Compound; Space group; Case; Method; Remark; Result; lab value
HfZrSn2O8; Cmm2; -; DFT (PBEsol); -; CBM effective mass 0.41 m_e; -
cubic CdS; F-43m, no. 216; on the lattice of CdSe; DFT (PBE); -; "mean nearest-neighbor separation 2.686 angstrom; ⟨d⟩ from the S site to its 4 NNs 2.686 angstrom"; -
tetragonal ordered Zr0.5Ti0.5O2; I-4m2, no. 119; +4.5% biaxial strain in the (001) plane; AM05; -; V/N 13.3 A^3/atom; -
rhombohedral KNbSe3; R3m, no. 160; -; r2SCAN meta-GGA; -; theoretical direct band gap 0.848 eV; -
hexagonal NbP; P-6m2, no. 187; -; DFT (PBE); -; "density of states within about 0.2 eV of the Fermi energy 0.265 states/eV per atom; ⟨v_F⟩ 3.068 10⁵ m/s"; -
AlB2-type TaB2; P6/mmm; +0.75% biaxial strain in the (0001) plane; PET-OMat-S (machine-learned potential); -; "E_strain 1.819 meV atom⁻¹; avg. in-plane stress (+ = tension) 4.178 GPa"; -
NbSiC2; P3m1; -1.6% biaxial strain in the (0001) plane; DFT-LDA; -; density of states within about 0.4 eV of the Fermi energy 0.391 states/eV per atom; -
monoclinic ZrTiN2O; Cc, no. 9; -; DFT (PBE); -; CBM effective mass 1.33 m_e; -
monoclinic Pb4S2TeSe; Pm, no. 6; -; DFT-LDA; -; reciprocal of the direction-averaged inverse hole effective mass 0.214 m_e; -
orthorhombic MgSb2O5; Cmcm, no. 63; -; MACE-MPA-0 (machine-learned potential); -; V/N 14.4 A^3/atom; -
Cd8S3Se5; P2/m; -; DFT (PBEsol); -; ⟨d⟩ from the Cd site to its 6 NNs 2.769 angstrom; -
trigonal PbNbCSn; P3m1, no. 156; at 2 GPa; DFT (PBE); -; "density of states within about 0.2 eV of the Fermi energy 0.667 states/eV per atom; ⟨v_F⟩ 3.765 10⁵ m/s"; -
cubic ordered PbS0.5Se0.5; Fd-3m, no. 227; -; DFT (PBE); -; "reciprocal of the direction-averaged inverse hole effective mass 0.140 m_e; energy relative to the Pmm2 ordering -7.416 meV atom⁻¹"; -
tetragonal LaNi2Ge2; I4/mmm, no. 139; +0.5% uniaxial strain along [001]; DFT (PBEsol); without LO-TO splitting; ω_max(Γ) 244 cm-1; -
orthorhombic ordered Ge0.25Si0.75O2; Immm, no. 71; +2.25% biaxial strain in the (001) plane, other dimensions held; DFT (PBEsol); -; "E_strain 19.97 meV atom⁻¹; avg. in-plane stress (+ = tension) 16.49 GPa"; -
monoclinic SnHgSe2; Cm, no. 8; -; PBE+D3(BJ); -; V/N 26.3 A^3/atom; -
SnZnO2; P3m1; -; HSE06 hybrid DFT; -; theoretical bandgap energy 0.34 eV; -
rhombohedral NiZrO3; R3c, no. 161; -; mBJ; -; magnetic moment 0.00 μB/atom; -
monoclinic ordered W0.5Mo0.5O3; P2_1, no. 4; -; DFT (PBEsol); -; min. optical phonon freq. at Γ (imag. as negative) 48.89 cm-1; -
rhombohedral Ge3Si5C5Sn3; R3m, no. 160; +1.5% biaxial strain in the (0001) plane; PET-OMat-S (machine-learned potential); -; "E_strain 4.580 meV atom⁻¹; avg. in-plane stress (+ = tension) 2.876 GPa"; -
cubic LiAg7; Fm-3m, no. 225; -; LAK; doubtful: it includes the strain energy of another functional's geometry; enthalpy of formation 0.13 eV atom⁻¹; -
Ni3Ag3Al2; R3m; at 20 GPa; DFT (PBEsol); -; "unit-cell edge length a 4.097 angstrom; lattice constant c 20.25 angstrom; calculated density 9.367 g/cm3; mean nearest-neighbor separation 2.443 angstrom"; -
half-Heusler TiNiSn; -; -; rSCAN; -; V/N 17.1 A^3/atom; volume = 17.47 Å³/atom (diffraction)
TiNiSi2; P4/mmm; +2% biaxial strain in the (001) plane, other dimensions held; DFT (PBEsol); -; "mean nearest-neighbor separation 2.603 angstrom; shortest Si nearest-neighbour distance 2.603 angstrom; longest Si–X distance (X = first-shell neighbor) 2.724 angstrom"; -
NbWMo2S8; P3m1; -; GFN1-xTB (tight binding); -; bulk modulus 56 GPa; -
trigonal RuCoNiSi6; P3m1, no. 156; +3% biaxial strain in the (0001) plane; DFT (PBE); -; density of states within about 0.2 eV of the Fermi energy 0.375 states/eV per atom; -
tetragonal ZrNbC2; P4/mmm, no. 123; -; r2SCAN meta-GGA; -; theoretical bandgap energy 0.00 eV; -
orthorhombic ordered Zr0.5Ti0.5Si; Pmmm, no. 47; -; DFT (PBEsol); -; "density of states within about 0.2 eV of the Fermi energy 0.539 states/eV per atom; ⟨v_F⟩ 4.322 10⁵ m/s"; -
trigonal Sn4Si4C5Ge3; P3m1, no. 156; +1.5% biaxial strain in the (10-10) plane; rev-vdW-DF2; -; "lattice constant c 27.33 angstrom; calculated density 5.043 g/cm3; mean nearest-neighbor separation 2.111 angstrom; shortest Ge nearest-neighbour distance 2.289 angstrom; longest Ge–X distance (X = first-shell neighbor) 2.759 angstrom; out-of-plane strain normal to (10-10) -0.558 %"; -
orthorhombic ordered CdS0.5Se0.5; Amm2, no. 38; -; DFT-LDA; -; V/N 21.8 A^3/atom; -
In7N2P3As2; Cm; -; GFN1-xTB (tight binding); -; bulk modulus 56 GPa; -
trigonal ordered ZnS0.5Se0.5; P3m1, no. 156; +0.5% biaxial strain in the (0001) plane; PBE+U; -; V/N 21.6 A^3/atom; -